Calculated properties

We ran GGA-PBE on monazite-type SrSeO4 and found that its calculated least direct gap is 3.59 eV.

We ran B3LYP on orthorhombic PbHfO3 (space group Pbam) and found that its calculated least direct gap is 4.41 eV. Measurements on PbHfO3 (Pbam) find a band gap of 3.4 eV (perovskite, optical measurement).

When Li2PbGeS4 (space group I-42m) (based on the r2SCAN crystal structure) is calculated with B3LYP, the calculated least direct gap is 3.49 eV.

We ran r2SCANh on spinel CdIn2O4 (space group Fd-3m) and found that its calculated least direct gap is 2.46 eV.